{"compound": "Sr₂B₂O₅", "space_group": "No. 2", "method": "r2SCAN", "volume [Å³ per atom]": 14.0, "measured": "Sr2B2O5 (P21/c): volume = 13.58 Å³/atom (diffraction)"}
{"compound": "InF₃", "space_group": "No. 167", "method": "HSE06+D3", "volume [Å³ per atom]": 14.8, "measured": "volume = 15.19 Å³/atom (diffraction)"}
{"compound": "PbV₂O₇", "space_group": "No. 176", "method": "r2SCAN+U", "density [g/cm³]": 3.96, "energy above competing phases [meV/atom]": 32}
{"compound": "Zr₃₀BeIn₄CBi₁₈", "space_group": "No. 162", "method": "r2SCAN", "bulk modulus [GPa]": 101}
{"compound": "YRh2", "space_group": "Fd-3m", "method": "r2SCAN", "volume [Å³ per atom]": 17.6, "measured": "volume = 17.29 Å³/atom (diffraction)"}
{"compound": "Y₂V₂O₇", "space_group": "No. 227", "method": "HSE06", "calculated least direct gap [eV]": 2.23, "density [g/cm³]": 5.26, "energy above competing phases [meV/atom]": 49}
{"compound": "HgPtS₂", "space_group": "No. 14", "method": "DD-r2SCANH with spin-orbit coupling", "excess of the least direct gap over the band gap by DD-r2SCANH [eV]": 0.34}
{"compound": "MgZnAlO₂(BO₃)", "space_group": "No. 55", "system": "(101) facet", "method": "r2SCAN", "surface energy [J/m²]": 1.34}
{"compound": "GdCuO₃", "space_group": "No. 167", "method": "HSE06", "energy of formation [eV per atom]": -1.94}
{"compound": "Ta3V6Hg2B16", "space_group": "Immm", "method": "r2SCAN", "volume [Å³ per atom]": 9.5}
{"compound": "ScZrFe₂GeSi", "space_group": "No. 51", "system": "(001) facet", "method": "r2SCAN", "work function [eV]": 2.78}
{"compound": "Cs3Bi7O9Te3", "space_group": "P63", "method": "r2SCAN", "net moment [μB per atom]": 0.00}